formula  symmetry  theory  remark  computed E<sub>gap</sub> [eV]  experiment
cubic Mg<sub>3</sub>S<sub>4</sub>Zn  #215  hybrid DFT (HSE06)  -  4.1  -
cubic Ti<sub>3</sub>Zn  #221  DFT (r2SCAN)  -  0.0  -
monoclinic Pt<sub>3</sub>Si<sub>4</sub>  #12  DFT (r2SCAN)  -  0.0  -
CsCl-type MgO  -  hybrid DFT (HSE06)  -  4.2  MgO (rocksalt, Fm-3m): band gap 7.5 eV (direct)
orthorhombic O<sub>5</sub>SbTl<sub>5</sub>  #36  hybrid DFT (HSE06)  -  2.1  -
orthorhombic La<sub>4</sub>PtTe<sub>3</sub>  #65  DFT (r2SCAN)  -  0.0  -
tetragonal CoCuSc<sub>2</sub>Sn<sub>2</sub>  #115  DFT (r2SCAN)  -  0.0  -
wallisite As<sub>2</sub>CuPbS<sub>5</sub>Tl  -  r2SCANh  -  2.1  -
tetragonal Cu<sub>6</sub>NbSe<sub>8</sub>Ta  #115  hybrid DFT (HSE06)  -  2.2  -
orthorhombic MgN<sub>2</sub>Si  #33  r2SCAN+rVV10  -  4.8  band gap 5.6 eV (X-ray emission and absorption)
rhombohedral Ga<sub>3</sub>MgPt<sub>3</sub>  #148  DFT (r2SCAN)  -  0.0  -
CdP2  Pna21  hybrid DFT (HSE06)  -  2.1  CdP2 (P43212): band gap 2.06 eV (single crystal, 300 K)
CsH2PO2  Pnma  hybrid DFT (HSE06)  -  6.8  -
monoclinic Ca<sub>2</sub>HoO<sub>6</sub>Ta  #14  hybrid DFT (HSE06)  4f levels left out  5.7  -
orthorhombic Ba<sub>5</sub>In<sub>4</sub>S<sub>7</sub>Te<sub>4</sub>  #44  r2SCAN+rVV10  -  1.7  band gap 2.13 eV (optical absorption edge)
half-Heusler CoSbZr  #216  hybrid DFT (HSE06)  -  1.6  -
chalcopyrite MgP<sub>2</sub>Si  -  DFT (r2SCAN)  -  1.6  band gap 2.2 eV
SnTe2  P-3m1  HSE06+D3  -  0.0  -
cubic OSc<sub>3</sub>Tl  #221  r2SCAN+rVV10  -  0.0  -
orthorhombic CdLiO<sub>4</sub>P  #33  DFT (r2SCAN)  -  4.1  -
CIF3  Cmce  HSE06+D3  -  4.9  -
orthorhombic MgP<sub>2</sub>  #33  evGW0  -  2.4  -
Ho6TaO12  R-3  hybrid DFT (HSE06)  4f levels left out  1.6  -
monoclinic Ge<sub>2</sub>O<sub>5</sub>Sr  #15  hybrid DFT (HSE06)  -  4.8  -